First-principles data

Compound  Space group  System  Method  Remark  Result  observed
MgCdGa₂Al₂O₈  Imm2  -  DFT (r2SCAN)  -  volume per atom 10.5 Å^3/atom  -
HfSiO4  Cmmm  -2% biaxial strain in the (001) plane  PET-OMAD-S (machine-learned potential)  -  strain-induced change in total energy 12.38 meV per atom; average in-plane stress (tensile positive) -10.03 GPa  -
C15 NaPt2  Fd-3m  -  CHGNet 0.3.0 (machine-learned potential)  -  volume per atom 18.6 Å^3/atom  volume = 17.45 Å³/atom (diffraction)
In₃P₂As  P3m1  -  DFT (LDA)  -  mass density 5.210 g cm⁻³; mean NN distance 2.536 Å; lattice constant a 4.166 Å; c-axis length 10.21 Å; average distance from the In site to its 4 nearest neighbors 2.552 Å  -
CaF2-type NiSi₂  -  -0.75% equibiaxial strain in (001)  DFT (LDA)  -  lowest q = 0 optical phonon frequency ν_opt (minus sign if imaginary) 316.2 1/cm  -
AuLi3Se2  Cmme  -  DFT (PBEsol)  -  E_f -0.73 eV atom⁻¹  -
GdGaO₃  C2/m  -  hybrid DFT (HSE06)  -  maximum local spin moment 6.865 μ_B  -
Si₄Ge₃C  P4̄3m  -  DFT (r2SCAN)  doubtful  DOS within ~0.2 eV of EF 0.034 states/eV per atom  -